zinc metasilicate (C2/m), +2% uniaxial strain along [010] by rigid-ion Morse (force field) (remark: doubtful: it relaxed to a cell whose proportions differ from the given one's by over 8%) => volume 10.8 Å³/atom [experimental value: unstrained ZnSiO3 (C2/c): volume = 11.05 Å³/atom (diffraction)]
Mg2HfSiO6 (R3) by DFT (PBE) => volume 10.4 Å³/atom
AlScO3 (P3m1), at 4.5 GPa by DFT (PBEsol) => volume 10.4 Å³/atom [experimental value: AlScO3 (Pnma) at ambient pressure: volume = 9.30 Å³/atom (283 K, diffraction)]
Cr3LiNaO7 (Pm) by PBE+U => volume 11.8 Å³/atom
ClLaS4Sc2 (P4/mmm) by PET-MAD-S 1.6 (machine-learned potential) => volume 28.9 Å³/atom
B2 AlNi by DFT (PBEsol) => volume 11.7 Å³/atom [experimental value: volume = 11.96 Å³/atom (diffraction)]
Zr3WRu2Si3 (Amm2), +1% biaxial strain in the (100) plane by DFT (PBE) => volume 16.5 Å³/atom
MoS3SeW (P3m1) by PBE+D3(BJ) => volume 17.9 Å³/atom
CoPt (Pm-3m) by DFT (PBE) => volume 13.8 Å³/atom [experimental value: CoPt (P4/mmm): volume = 13.34 Å³/atom (diffraction)]
VNbS4 (P2/m) by DFT (PBEsol) => volume 17.2 Å³/atom
ReSSe (P-3m1), +2% biaxial strain in the (0001) plane by PBE+D3(BJ) => volume 18.2 Å³/atom
In3GaN4 (P3m1), +1% biaxial strain in the (0001) plane by PET-OMat-S (machine-learned potential) => volume 15.2 Å³/atom
Al2BiLaO6 (P4/nbm) by DFT (PBEsol) => volume 10.7 Å³/atom
SnSi7C8 (P3m1) by PET-MAD-S 1.6 (machine-learned potential) => volume 11.1 Å³/atom
tin dioxide (P3121), at 5 GPa by PET-OMat-S (machine-learned potential) => volume 14.5 Å³/atom [experimental value: SnO2 (P42/mnm) at ambient pressure: volume = 11.91 Å³/atom (diffraction)]
ordered Mg0.75Zn0.25Te (Cmmm) by r2SCAN meta-GGA => volume 26.0 Å³/atom